Computed values

According to PBEsol, a (100) slab of ZrPtSi2 in #31 (thickness t = 8.1 Å) has a mean density of states in a window of roughly ±0.2 eV centred on E_F of 0.358 states/eV per atom.
According to r2SCAN+D3(BJ), Si_N in InBNSb in #156 (-1.2% biaxial strain in the (0001) plane (indexed on the ordered cell), 25% Si doping) has a mean density of states in a window of roughly ±0.4 eV centred on E_F of 0.150 states/eV per atom.
According to r²SCAN, the (11-20) surface of Ga2AlAs3 in P3m1 (10.2 Å film) has a VBM depth below vacuum of 5.33 eV.
At the PET-OMat-S (machine-learned potential) level, BeZnSTe in #8 shows a lowest optical-branch frequency at the BZ center (negative for an imaginary mode) of 52.02 cm⁻¹.
At the PBEsol level, a neutral Pd vacancy in PtPdSi2 in P21/m (32-atom cell) shows a mean density of states in a window of roughly ±0.4 eV centred on E_F of 0.257 states/eV per atom.
At the SevenNet-l3i5 (machine-learned potential) level, a neutral W-on-Hf antisite (6-fold site) in HfWN2 in P3 (36-atom cell, from the pure elements) shows an E_form of 2.85 eV.
According to PBE+D3, a (0001) slab of corundum-type In2O3 (thickness t = 7.3 Å) (remark: doubtful: it includes the strain energy of another functional's geometry) has a surface energy σ of 1.37 J/m2.
At the MACE-MPA-0 (machine-learned potential) level, Bi3SbPO4Cl in #8 shows a Hill shear modulus of 16.21 GPa, a VRH-averaged elastic modulus E of 41.65 GPa and a highest zone-center phonon frequency of the computed cell of 536.5 cm⁻¹.
According to rSCAN, a (110) slab of zinc-blende GaSb (thickness t = 13.0 Å) has a VBM depth below vacuum of 4.73 eV. Measurements on it find an ionisation energy of 4.91 eV ((110) face).
At the HSE06@PBE level, a freestanding sheet of ordered GaTe0.25Se0.25S0.5 (remark: doubtful) shows an electron affinity of 3.85 eV.
According to LAK, a freestanding sheet of ordered W0.5Mo0.5S2 (remark: doubtful: it includes the strain energy of another functional's geometry) has a ΔE_f of -0.89 eV per atom.
At the PBEsol level, neutral Al_i in ordered Ga0.75Al0.25N in #156 (periodic cell with 32 atoms) (remark: doubtful) shows a total magnetic moment per cell of 0.072 Bohr magnetons and a largest single-site spin moment (m_max) of 0.002 Bohr magnetons.
At the LDA level, Se_S (next to 3 Re) in SnReS4 in #187 (1/16 substitution) shows a mean density of states in a window of roughly ±0.4 eV centred on E_F of 0.353 states/eV per atom.
According to PBE, a (11-20) slab of delta′-NbN in #194 (thickness t = 7.5 Å) has a surface energy σ of 2.54 J/m2.
At the PBE level, Cl substituting for O in MgO2 in Pa-3 (12.5% Cl) shows an a-axis lattice constant of 5.103 Å, an average distance from the dopant atom to the nearest neighboring atom of 2.207 Å and a change in cell volume per atom of 13.77 %.
At the PBEsol level, Te_Sb in ordered AlP0.25As0.5Sb0.25 in #6 (1/4 substitution) shows a calculated maximum gap around the Fermi energy of 1.040 eV and a calculated energy of the lowest unoccupied state relative to the highest occupied state of 0.000 eV.